Calculated properties

Calculations on chalcostibite CuSbS2 (space group Pnma, #62) with revPBE yield a ΔHf of -0.20 eV atom⁻¹. As measured, CuSbS2 (Pnma) has a formation enthalpy of -119 kJ/mol (298 K, EMF).
Calculations on cubic BP (geometry: r2SCAN) with RPA yield a ΔHf of -0.52 eV atom⁻¹. Experiment gives BP (F-43m) a formation enthalpy of -27.6 kcal/mol (cubic, 298 K).
Calculations on P2 Se5 (space group P21/c, #14) with HSE06 yield a ΔHf of -0.06 eV atom⁻¹.
Calculations on zinc-blende CdS with revTPSS yield a ΔHf of -0.58 eV atom⁻¹. When CdS (F-43m) is measured, the formation enthalpy is -147.6 kJ/mol (powder, 298 K, oxide melt drop solution calorimetry).
With rev-vdW-DF2, we obtain for Eu1 Ge1 K1 S4 (space group P21, #4) a ΔHf of -1.19 eV atom⁻¹.
With RPBE, we obtain for Cu1 Rb1 S3 Zr1 (space group Cmcm, #63) a ΔHf of -1.22 eV atom⁻¹.
Calculations on Co3O4 (space group Fd-3m) with revPBE+D3 (remark: D3 may have made this false) yield a ΔHf of -0.94 eV atom⁻¹. Measurements on it find a formation enthalpy of -891 kJ/mol.
Calculations on HgF2 (space group Fm-3m) with r²SCAN+rVV10 yield a ΔHf of -1.65 eV atom⁻¹. As measured, it has a formation enthalpy of -100 kcal/mol, or -1.45 eV/atom (298 K).